DFT results

Q: What does r2SCAN give for a (0 1 0)-oriented LiNb2O5 surface (space group No. 59) (film 6.1 angstroms in thickness)?
A: The work function φ is 2.95 eV.

Task: estimate the PBEsol result for a (0 0 1)-oriented W3Mo2Si10 surface (space group No. 12) (film 14.8 angstroms in thickness).
Answer: work function φ 5.05 eV

Q: What does PBE give for a freestanding sheet of 1T-VTe2 (space group No. 164) (1-layer)?
A: The work function φ is 4.47 eV.
In experiments on VTe2 (P-3m1), the work function is 4.7 eV (film, 1 layer, (001) face, 300 K, synchrotron photoemission).

Task: estimate the PBE result for a (1 0 1)-oriented PdPb2 surface (space group No. 140) (film 6.8 angstroms in thickness).
Answer: work function φ 3.85 eV

Task: estimate the PBE result for a (11-20) film of TiTaC (about 9 Å thick).
Answer: work function φ 3.41 eV

Q: What does PBEsol give for a (0 1 0)-oriented NbW2Mo surface (space group No. 35) (film 4.5 angstroms in thickness)?
A: The work function φ is 4.60 eV.

Q: What does r2SCAN give for a (001) film of AuGa (about 9 Å thick)?
A: The work function φ is 4.30 eV.

Q: What does PBEsol give for a (0 1 0)-oriented CrB-type ZrNi surface (film 9.9 angstroms in thickness)?
A: The work function φ is 3.68 eV.

Q: What does r2SCAN give for a (10-11)-oriented Fe2O3 surface (space group No. 167) (film 5.8 angstroms in thickness) (remark: doubtful)?
A: The work function φ is 5.31 eV.
Measurements on Fe2O3 (γ, spinel type, Fd-3m) find a work function of 3.9 eV.

Q: What does r2SCAN give for a (1 0 0)-oriented Pt2GeSi surface (space group No. 51) (film 9.9 angstroms in thickness)?
A: The work function φ is 4.81 eV.

Q: What does MS2 give for a sheet of NbSSe (space group P63mc) (2 layers) (remark: doubtful)?
A: The work function φ is 6.01 eV.

Q: What does PBEsol+SOC give for a (1 1 1)-oriented fluorite-type PtAl2 surface (space group No. 225) (film 3.4 angstroms in thickness)?
A: The work function φ is 4.35 eV.

Q: What does r2SCAN give for a (1 1 0)-oriented tetragonal IrV surface (film 9.6 angstroms in thickness)?
A: The work function φ is 4.77 eV.

Q: What does PBEsol give for a (1 0 1)-oriented Y2BiO2 surface (space group No. 139) (film 3.7 angstroms in thickness)?
A: The work function φ is 3.47 eV.

Task: estimate the AM05 result for a (1 1 1)-oriented L12 Au3Ag surface (film 9.4 angstroms in thickness).
Answer: work function φ 5.08 eV

Task: estimate the LDA result for the (110) surface of ZrPtSi (space group F-43m) (4.3 Å film).
Answer: work function φ 3.90 eV

Task: estimate the r2SCAN result for a (10-10)-oriented Ta2NbN3 surface (space group No. 190) (film 9.1 angstroms in thickness).
Answer: work function φ 4.57 eV

Task: estimate the AM05 result for a (1 0 0)-oriented TaW surface (space group No. 65) (film 4.8 angstroms in thickness).
Answer: work function φ 3.69 eV

Task: estimate the PBE result for the (010) surface of InGaN2 (space group R-3m) (6.4 Å film).
Answer: work function φ 4.65 eV

Q: What does r2SCAN give for a (0 1 0)-oriented LaPt2GeSi surface (space group No. 25) (film 10.8 angstroms in thickness)?
A: The work function φ is 4.05 eV.

Task: estimate the r²SCAN+rVV10 result for a (11-20)-oriented NiAs-type LaI surface (film 6.0 angstroms in thickness).
Answer: work function φ 2.47 eV

Task: estimate the PBEsol result for the (001) surface of TiSiGe (space group P2/c) (12.0 Å film).
Answer: work function φ 4.75 eV

Task: estimate the PBE result for a (1 1 0)-oriented MoNiSi surface (space group No. 216) (film 7.9 angstroms in thickness).
Answer: work function φ 4.68 eV

Q: What does RPBE give for a freestanding sheet of TiCl3?
A: The work function φ is 5.27 eV.